Computed values

Q: What does DFT-r2SCAN give for MgCoIn<sub>5</sub> in P4/mmm, No. 123?
A: The average volume per atom is 22 Å³/atom.

Task: estimate the r²SCAN+rVV10 result for C26H36N2O10Zn in C2.
Answer: average volume per atom 9 Å³/atom

Q: What does r²SCAN+rVV10 give for InTe<sub>3</sub> in Cmcm, No. 63?
A: The average volume per atom is 31 Å³/atom.

Q: What does DFT-r2SCAN give for Sc<sub>3</sub>MgC in Pmmm, No. 47?
A: The average volume per atom is 20 Å³/atom.

Task: estimate the r²SCAN+U result for Ac<sub>2</sub>ScVO<sub>6</sub> in P2<sub>1</sub>/c, No. 14.
Answer: average volume per atom 13 Å³/atom

Q: What does DFT-r2SCAN give for Rb<sub>3</sub>TeO<sub>3</sub>F<sub>3</sub> in R3, No. 146?
A: The average volume per atom is 19 Å³/atom.

Task: estimate the r²SCAN+rVV10 result for C14H16Cl2N2O6 in P-1.
Answer: average volume per atom 9 Å³/atom
In the lab, C14H16Cl2N2O6 (P-1) shows a volume of 9.91 Å³/atom (180 K, diffraction).

Task: estimate the r²SCAN+U result for K<sub>4</sub>FeO<sub>4</sub> in P-1, No. 2.
Answer: average volume per atom 18 Å³/atom

Q: What does r²SCAN+U give for Mg<sub>6</sub>NiCoO<sub>8</sub> in P4/mmm, No. 123?
A: The average volume per atom is 9 Å³/atom.

Q: What does r²SCAN+rVV10 give for Rb<sub>2</sub>InSbI<sub>6</sub> in R3, No. 146?
A: The average volume per atom is 45 Å³/atom.

Q: What does DFT-r2SCAN give for BaPd4In4 in I4/m?
A: The average volume per atom is 24 Å³/atom.

Q: What does r²SCAN+rVV10 give for Cs2PbPuSe4 in P2/m?
A: The average volume per atom is 34 Å³/atom.

Q: What does DFT-r2SCAN give for Y5Sn13 in Immm?
A: The average volume per atom is 26 Å³/atom.

Q: What does r²SCAN+rVV10 give for GdLiFr2At6 in Fm-3m?
A: The average volume per atom is 46 Å³/atom.

Task: estimate the DFT-r2SCAN result for Sr<sub>3</sub>La<sub>2</sub>UN<sub>6</sub> in C2/m, No. 12.
Answer: average volume per atom 18 Å³/atom

Task: estimate the DFT-r2SCAN result for Hf3Zr3FeSn2 in P-62m.
Answer: average volume per atom 21 Å³/atom

Task: estimate the DFT-r2SCAN result for K<sub>2</sub>ZrNb<sub>6</sub>Cl<sub>18</sub> in R-3, No. 148.
Answer: average volume per atom 24 Å³/atom

Q: What does DFT-r2SCAN give for ErTb2N3 in P-3m1?
A: The average volume per atom is 15 Å³/atom.

Q: What does DFT-r2SCAN give for KLiMgS<sub>2</sub> in I-4m2, No. 119?
A: The average volume per atom is 22 Å³/atom.

Task: estimate the r²SCAN+rVV10 result for ordered Sn<sub>0.5</sub>Ge<sub>0.5</sub>S in Pmn2<sub>1</sub>, No. 31.
Answer: average volume per atom 23 Å³/atom

Q: What does r²SCAN+U give for TiSb<sub>3</sub>(PO<sub>4</sub>)<sub>6</sub> in R3, No. 146?
A: The average volume per atom is 13 Å³/atom.

Task: estimate the r²SCAN+rVV10 result for C<sub>17</sub>H<sub>22</sub>O<sub>5</sub>S in P1, No. 1.
Answer: average volume per atom 9 Å³/atom
Experiment gives it a volume of 9.11 Å³/atom (100 K, diffraction).

Q: What does DFT-r2SCAN give for Pt4AuSe8 in F-43m?
A: The average volume per atom is 23 Å³/atom.

Q: What does DFT-r2SCAN give for SrPa4O10 in I4/mmm?
A: The average volume per atom is 14 Å³/atom.